Calculated properties

According to OFR2, rock-salt titanium carbide has a heat of formation of -1.0 eV atom⁻¹. In the lab, TiC (Fm-3m) shows a formation enthalpy of -185 kJ/mol (NaCl type, 298 K). According to HSE06+D3, uranium trialuminide in Pm-3m, #221 has a heat of formation of -0.3 eV atom⁻¹. Experimentally, UAl3 (Pm-3m) has a formation enthalpy of -105.4 kJ/mol, or -0.2732 eV/atom (powder, 293 K, acid solution calorimetry). According to optB86b-vdW, Na3MoO4Cl in P4/nmm, #129 has a heat of formation of -2.2 eV atom⁻¹. According to vdW-DF3-opt2, KH in Fm-3m has a heat of formation of -0.3 eV atom⁻¹. Experiment gives KH (Fm-3m) a formation enthalpy of -57.9 kJ/mol (NaCl type, 298 K). At the PET-MAD (a learned potential that was trained on r2SCAN), at its own relaxed structure and not DFT's level, CrB-type yttrium monosilicide shows a heat of formation of -0.9 eV atom⁻¹. In the lab, YSi (Cmcm) shows a formation enthalpy of -135 kJ/mol (298 K). At the PBE level, scheelite-type strontium molybdate shows a heat of formation of -2.6 eV atom⁻¹. As measured, it has a formation enthalpy of -1549 kJ/mol, or -2.676 eV/atom (298 K, Kubaschewski's thermochemical tables). At the BLYP level, Ba3ThSe7 in Imm2, #44 shows a heat of formation of -1.7 eV atom⁻¹. At the BLYP level, sodium trihydrogen selenite in P2_1/c, #14 shows a heat of formation of -1.0 eV atom⁻¹. As measured, it has a formation enthalpy of -1316.6 kJ/mol (single crystal, 298.15 K, solution/reaction calorimetry). At the BLYP level, Ru2VSi in Fm-3m, #225 shows a heat of formation of -0.4 eV atom⁻¹. According to optB88-vdW, LaRh in Cmcm, #63 has a heat of formation of -0.8 eV atom⁻¹. Experiment gives it a formation enthalpy of -113 kJ/mol (298 K, high temperature calorimetry). At the BEEF-vdW level, BaHgS2 in Pmc2_1, #26 shows a heat of formation of -1.2 eV atom⁻¹. According to r2SCAN+rVV10, Ba2BiInS5 in Cmc2_1, #36 has a heat of formation of -1.5 eV atom⁻¹. According to LAK, wurtzite-derived Zn2PN3 has a heat of formation of -0.5 eV atom⁻¹. At the BEEF-vdW, with its ensemble's spread level, CeRh3 in Pm-3m, #221 shows a heat of formation of -0.6 eV atom⁻¹. According to PBEsol, orthorhombic barium orthosilicate has a heat of formation of -3.1 eV atom⁻¹. In experiments on it, the formation enthalpy is -2287.8 kJ/mol, or -3.3874 eV/atom (298 K). At the PBE level, orthorhombic La4310 in Cmce, #64 shows a heat of formation of -2.3 eV atom⁻¹.